Crystal; Space group; System; Functional; Remark; Result; lab value
Ni2Pt2SiGe3; Pm; -; PBEsol; -; atomic volume 14.7 Å³ per atom; -
AlB3N2P2; Cm; -; PBEsol; -; hole conductivity effective mass (directional harmonic mean) 0.430 m₀; -
Sr2TiBiO6; P4/mmm; -; r2SCAN; -; mean density of states in a window of roughly ±0.2 eV centred on E_F 0.085 states/eV per atom; -
tellurium; Pm-3m; initial space group: Pm-3m; LDA; -; mean density of states in a window of roughly ±0.4 eV centred on E_F 0.571 states/eV per atom; -
h-BN; P63/mmc; +2% uniaxial strain along [11-20]; rev-vdW-DF2; -; lowest zone-center optical phonon frequency (negative if imaginary) 35.36 cm⁻¹; -
InFe3O6; R3; -; r²SCAN+rVV10; -; maximum site-projected spin moment 4.052 Bohr magnetons; -
ordered Mg0.5Zn0.5O; Cm; (001) in-plane biaxial strain of -0.75%; PBEsol; -; atomic volume 11.8 Å³ per atom; -
2H-zinc selenide; -; (0001) in-plane biaxial strain of +1%; vdW-DF-cx; without LO-TO splitting; highest optical phonon frequency at Γ 218 cm⁻¹; unstrained ZnSe (zinc blende, F-43m): highest zone-centre phonon = 205 cm⁻¹ (powder, 300 K, Raman scattering)
NiNa2O2; Immm; +1% [100] uniaxial strain; LDA; -; lowest zone-center optical phonon frequency (negative if imaginary) 148.8 cm⁻¹; -
NiAg; Cmmm; -; CHGNet 0.3.0 (machine-learned potential); -; atomic volume 14.6 Å³ per atom; -
GeTa2C2Sn; P3m1; -; PBE; -; mean density of states in a window of roughly ±0.2 eV centred on E_F 0.542 states/eV per atom; -
antiferrodistortive strontium titanate; -; +2% [001] uniaxial strain; PBEsol+U; -; atomic volume 12.2 Å³ per atom; unstrained SrTiO3 (I4/mcm): volume = 11.84 Å³/atom (diffraction)